Simulation summary

Calculations on In substituting for Sn in ZrSnSe4 (space group P-3m1) (1 in 4) with r²SCAN+D3(BJ) (remark: doubtful: the moment doesn't fit the electron count, so bands are partly filled on this k-mesh) yield a total magnetic moment per cell of 0.846 μB and a highest spin magnetic moment among all atomic sites of 0.095 μB.
Calculations on the (110) face of BaZnF₄ (space group No. 36) (8.0 Å thick film) with GGA-PBEsol yield an electron affinity of 1.65 eV.
Calculations on MgPtO₂ (space group No. 166) with GGA-PBE yield a volume per atom of 11.7 Å^3/atom.
Calculations on Bi replacing Si in PtPdGeSi (space group No. 31) (25% Bi substitution) with WC yield a mean density of states in a window of roughly ±0.4 eV centred on EF of 0.332 states/eV per atom.
Calculations on C49 ZrSi₂ with GGA-PBEsol yield a heat of formation of -0.76 eV/atom. Experiment gives it a formation enthalpy of -159 kJ/mol (298 K).
With r²SCAN, we obtain for C replacing N in δ-HfN (1 out of 16) (remark: doubtful: it includes the strain energy of another functional's geometry) an energy of substitution of 1.08 eV.
With HSE, we obtain for the (11-20) face of CuInTe₂ (space group No. 156) (6.6 Å thick film) an ionisation energy of 5.32 eV.
With GGA-PBEsol, we obtain for In₇Te₁₀ (space group No. 155) a heat of formation of -0.26 eV/atom.
With GGA-PBE, we obtain for a neutral O-site vacancy (site 2 of 2) in HfZrSi₂O₈ (space group No. 119) (36-atom supercell, referenced to the pure elements) a defect formation energy of 5.64 eV.
Calculations on a sheet of MgCdCl₂Br₂ (space group No. 8) (1 ML) with HSE yield an electron affinity of 3.20 eV.
With GGA-PBE, we obtain for HfTiVN₃ (space group No. 44) a volume per atom of 10.2 Å^3/atom.
Calculations on Ge3CSi6 (space group Cm) with AM05 yield a mean density of states in a window of roughly ±0.4 eV centred on EF of 0.051 states/eV per atom.
Calculations on the (100) face of GeSi₅ (space group No. 44) (7.8-Å-thick slab passivated with hydrogen) with HSE yield an electron affinity of 3.22 eV.
Calculations on a sheet of MoS₂ with GGA-PBEsol yield an electron affinity of 4.12 eV.
With SevenNet-0+D3(BJ) (machine-learned potential), we obtain for Br replacing Se (site 4 of 6) in Hf₄SSe₆Te (space group No. 6) (1 out of 12) an energy of substitution of -0.32 eV.
Calculations on NiPtAl14 (space group Cmmm) with PET-OMat-S (machine-learned potential) yield a B0 of 96 GPa.
With GGA-PBE, we obtain for Y₂Sc₃N₅ (space group No. 71) a unit-cell edge length a of 3.307 Å, a lattice constant b of 4.698 Å, a lattice constant c of 16.57 Å, a density of 4.938 g/cm3, a mean nearest-neighbor separation of 2.302 Å and a minimum distance between any two atoms of 2.245 Å.
With PBE0@PBE, we obtain for hexagonal Li₃Sb a calculated VBM–CBM gap of 1.57 eV. Experimentally, it has a band gap of 1.0 eV (hexagonal, n-type).
With SevenNet-l3i5 (machine-learned potential), we obtain for Mg₂CdSnZn₄O₈ (space group No. 1) a G_VRH of 20.25 GPa, a Hill Young's modulus EH of 56.93 GPa, a highest Gamma-point phonon wavenumber of the calculated cell of 497.5 1/cm, a ΔE_mix vs. P1 MgCdZn₂O₄ and P1 MgSnZn₂O₄ of -7.265 meV atom⁻¹, a Poisson's ratio (Voigt–Reuss–Hill average) of 0.406 and a speed of sound (longitudinal, polycrystalline) of 5.010 km s⁻¹.
With r²SCAN, we obtain for a neutral Cd vacancy in AgCd (space group Pm-3m) (32-atom cell, Ag-rich) a defect formation energy of 0.89 eV.
With WC, we obtain for rock-salt LuSe a mean density of states in a window of roughly ±0.4 eV centred on EF of 0.460 states/eV per atom.
With GGA-PBEsol, we obtain for the (100) face of tetragonal LaC₂ (7.8 Å thick film) a vacuum work function of 2.89 eV.
Calculations on a sheet of TaW₂S₆ with GGA-PBEsol (remark: doubtful: the cell and its end members may not have kept one structure) yield an alloy formation energy referenced to the corresponding WS₂ and TaS₂ sheets of 13.22 meV atom⁻¹.
With DFT-LDA, we obtain for the (010) face of ZrTiSi₄ (space group No. 38) (5.4 Å thick film) a vacuum work function of 4.60 eV.
Calculations on VPtNi (space group Imm2) with MACE-MPA-0 (machine-learned potential) yield a heat of formation of -0.43 eV/atom.
Calculations on a sheet of W₂MoS₅Se (space group No. 8) (1 ML) with r²SCAN+D3(BJ) (remark: doubtful) yield an electron affinity of 4.19 eV.
With RPBE, we obtain for the (10-10) face of Zr₃CN₂ (space group No. 164) (5.6 Å thick film) (remark: doubtful: it includes the strain energy of another functional's geometry) a surface energy of 2.46 J m-2.
With PET-OMat-S (machine-learned potential), we obtain for a neutral interstitial B atom in LaAu (space group No. 63) (in-plane strain: -0.5% biaxial, plane: (001), cell size: 24 atoms, μ_La at the La-rich limit) a defect formation energy of 1.22 eV.
With r²SCAN, we obtain for Y₄P₂S₃ (space group No. 215) (remark: doubtful: it includes the strain energy of another functional's geometry) a heat of formation of -1.59 eV/atom.
Calculations on the (11-20) face of InScZnO₄ (space group No. 160) (3.4 Å thick film) with MACE-MPA-0 (machine-learned potential) yield a surface energy of 0.78 J m-2.
Calculations on a neutral Cl-site vacancy in BiSeCl (space group No. 62) (24 atoms per supercell) with GGA-PBEsol (remark: doubtful) yield a total magnetic moment per cell of 0.315 μB and a highest spin magnetic moment among all atomic sites of 0.042 μB.
Calculations on 2H-SiC (space group P63mc) with MACE-MPA-0+D3(BJ) (machine-learned potential) yield a volume per atom of 10.4 Å^3/atom. As measured, SiC (P63mc) has a volume of 10.34 Å³/atom (diffraction).